Simulation summary

Q: What does HSE06+D3(BJ) give for triclinic TlClBr₂ (space group P1)?
A: The atomic volume is 30.0 Å³ per atom.

Q: What does DFT (r2SCAN) give for Ruddlesden-Popper Ba₂ZrO₄ (space group I4/mmm)?
A: The a is 4.196 Å, the unit-cell parameter c is 13.47 Å, the crystallographic density Dx is 6.019 g/cc, the mean nearest-neighbour distance is 2.256 Å, the minimum distance from Zr to its nearest neighbors is 2.098 Å and the longest Zr–X distance (X = first-shell neighbor) is 2.118 Å.
In experiments on it, a = 4.205, c = 13.587 Å (diffraction).

Q: What does r2SCAN+D3(BJ) give for monoclinic BiAsSeTe₂ (space group P2/m)?
A: The highest Γ-point phonon frequency of the simulation cell is 193.4 1/cm.

Task: estimate the rVV10 result for HgGaSeI (space group P3m1).
Answer: highest Γ-point phonon frequency of the simulation cell 243.6 1/cm

Q: What does DFT (r2SCAN) give for rhombohedral HfCoNiSi₃ (space group R3m) (biaxial ε∥ = -1%, (0001) plane)?
A: The a is 3.825 Å, the unit-cell parameter c is 20.27 Å, the crystallographic density Dx is 7.377 g/cc, the mean nearest-neighbour distance is 2.337 Å, the minimum distance from Co to its nearest neighbors is 2.328 Å and the longest Co–X distance (X = first-shell neighbor) is 2.571 Å.

Task: estimate the DFT (r2SCAN) result for Ta2MoAsP2 (space group Amm2).
Answer: electron-phonon coupling constant λ 0.271 and electronic mean free path at T = 300 K 7.245 nm

Q: What does DFT (PBEsol) give for orthorhombic Be₂PN₃ (space group Cmc2₁) (under 10 GPa) (remark: without LO-TO splitting)?
A: The top zone-centre optical mode is 1052 1/cm.

Task: estimate the AM05 result for orthorhombic Ti₃Mo (space group Immm).
Answer: atomic volume 16.0 Å³ per atom